Calculated properties

NbW3S7Se (space group Pm); GFN1-xTB (tight binding); V/N 17 Å^3/atom
TaNbP<sub>2</sub> (space group Pc, No. 7), biaxial ε<sub>∥</sub> = -3%, (001) plane; SevenNet-l3i5 (machine-learned potential); V/N 16 Å^3/atom
tetragonal HfO<sub>2</sub>, biaxial ε<sub>∥</sub> = +0.75%, (001) plane; SevenNet-0+D3(BJ) (machine-learned potential); V/N 11 Å^3/atom [measured: unstrained HfO2 (P21/c): volume 11.53 Å³/atom (diffraction)]
trigonal Te (space group P3121); LDA; compression modulus 42 GPa [measured: bulk modulus 23 GPa (measurement temperature between 1 and 300 K)]